DFT results

Cu2SnTe3 in Imm2
functional: r²SCAN+SOC
volume: 29 Å³ per atom

VPO5 in P42/mbc, uniaxial strain ε = +1% along [001]
functional: PET-MAD-S 1.6 (machine-learned potential)
volume: 13 Å³ per atom
measured: unstrained VPO5 (Pnma): volume 11.87 Å³/atom (diffraction)

ZrRuCoAl in F-43m
functional: DFT-r2SCAN
volume: 15 Å³ per atom

TiCoRhSi in Cmmm, biaxially strained by -1% in the (001) plane
functional: DFT-r2SCAN
volume: 12 Å³ per atom

Mg3P2 in C2/m, biaxially strained by -1.6% in the (001) plane
functional: SevenNet-0 (machine-learned potential)
volume: 20 Å³ per atom
measured: unstrained Mg3P2 (Pn-3m): volume 20.75 Å³/atom (diffraction)

Ga4Al4As6BiSb in Pm
functional: PET-OMAD-S (machine-learned potential)
volume: 25 Å³ per atom

TaTi2Mo13 in P4/mmm
functional: DFT-HSE06
volume: 16 Å³ per atom

PbSe in P63mc
functional: BEEF-vdW
remark: doubtful: it relaxed to a cell whose proportions differ from the given one's by over 8%
volume: 37 Å³ per atom
measured: PbSe (Fm-3m): volume 28.71 Å³/atom (diffraction)

C18H10Cl2N2O4 in P21/c, at 1.5 GPa
functional: r²SCAN+rVV10
volume: 9 Å³ per atom
measured: C18H10Cl2N2O4 (P21/c) at ambient pressure: volume 10.73 Å³/atom (305 K, diffraction)

Mo3Hg in Pm-3n
functional: DFT-r2SCAN
volume: 16 Å³ per atom

Be2ZnCd2SSe4 in P1, Cm site ordering, fraction of unlike pairs = 42%
functional: DFT-r2SCAN
volume: 22 Å³ per atom

Na2HgMnCl6 in R3
functional: DFT (LDA)
volume: 22 Å³ per atom

Zr5Al2C3 in R-3m
functional: PET-OMAD-S (machine-learned potential)
volume: 16 Å³ per atom

Re3Pt12Cu in P4/mmm
functional: PET-OMat-S (machine-learned potential)
volume: 15 Å³ per atom

TiMoReTe6 in P3m1
functional: rVV10
volume: 27 Å³ per atom

InAl2C in P63/mmc
functional: rMS-RPBEl
volume: 15 Å³ per atom

Sr3ZrFeRuO9 in P3m1
functional: DFT-PBEsol
volume: 12 Å³ per atom

chalcopyrite CdSiAs2 in I-42d, at 2 GPa
functional: DFT-r2SCAN
volume: 23 Å³ per atom

ordered SnS0.2Te0.8 in Imm2
functional: DFT-PBEsol
volume: 30 Å³ per atom

h-TiAl2, biaxially strained by +1.5% in the (100) plane
functional: DFT-PBEsol
volume: 16 Å³ per atom
measured: unstrained TiAl2 (Cmmm): volume 16.09 Å³/atom (diffraction)

BaCuSeF in P4/nmm
functional: r²SCAN+D3(BJ)
volume: 20 Å³ per atom

β-PbO in Pbcm, at 0.5 GPa
functional: PET-OMAD-S+D3(BJ) (machine-learned potential)
volume: 17 Å³ per atom
measured: PbO (Pbcm) at ambient pressure: volume 19.08 Å³/atom (diffraction)

Ca2CuF8 in C2/m, biaxially strained by +2% in the (010) plane
functional: SevenNet-l3i5 (machine-learned potential)
volume: 14 Å³ per atom

UPt2Sn in P63/mmc, biaxially strained by +0.8% in the (0001) plane
functional: DFT (LDA)
volume: 21 Å³ per atom

W2C in Pnma
functional: PET-OMat-S (machine-learned potential)
volume: 13 Å³ per atom

HfNbCoGe2 in C2/m
functional: DFT-PBEsol
volume: 15 Å³ per atom

ordered Sn0.75Si0.25 in Pmma
functional: DFT-PBEsol
volume: 31 Å³ per atom

La2GaTe in R-3m
functional: DFT-PBEsol
volume: 31 Å³ per atom

ScTa6Nb2 in P-3m1, -1% uniaxial strain along [11-20]
functional: PET-OMat-S (machine-learned potential)
volume: 19 Å³ per atom

MoNiAg2Al6 in Amm2, at 9 GPa
functional: DFT-HSE06
volume: 14 Å³ per atom

Ag3TeF8 in C222
functional: SevenNet-0 (machine-learned potential)
volume: 20 Å³ per atom

Rb2Pt3S4 in Fmmm
functional: DFT (LDA)
volume: 23 Å³ per atom
measured: volume 25.59 Å³/atom (diffraction)